Computed values

compound; space group; system; theory; V/N [Å³ per atom]; experiment
Ta2O5; Cmmm; +2.4% uniaxial strain along [010]; PW91; 14.2; unstrained Ta2O5 (Pmmm): volume = 12.73 Å³/atom (diffraction)
SnS2; Pa-3; -; optB88-vdW; 22.4; -
IrNi2Au; Pmmm; -; SevenNet-0 (machine-learned potential); 13.4; -
P-AuBr; -; +1.6% biaxial strain in the (001) plane; rev-vdW-DF2; 28.1; unstrained AuBr (P42/ncm): volume = 28.02 Å³/atom (diffraction)
Cd3HgTe4; Pm; -; Stillinger-Weber (force field); 33.9; -
SnSi2Ge3; C222; +2% biaxial strain in the (001) plane; PET-OMat-S (machine-learned potential); 24.9; -
Y3Cr3Co5Sn4; P63mc; -; GGA-PBE; 17.8; -
Li4AgF5; C2/m; -1.5% biaxial strain in the (001) plane; PET-MAD-S 1.6+D3(BJ) (machine-learned potential); 9.4; -
CaCu5-type LaNi5; -; +0.8% biaxial strain in the (0001) plane; PET-OMat-S (machine-learned potential); 14.3; unstrained LaNi5 (P6/mmm): volume = 14.42 Å³/atom (diffraction)
LiCo6P4; P-6m2; +4.5% biaxial strain in the (10-10) plane; PET-OMAD-S (machine-learned potential); 11.4; -
AgTaO3; R-3c; -; GGA-PBEsol; 12.0; AgTaO3 (R3c): volume = 12.10 Å³/atom (diffraction)
Ga4AsN3; P-43m; -; GFN1-xTB (tight binding); 15.2; -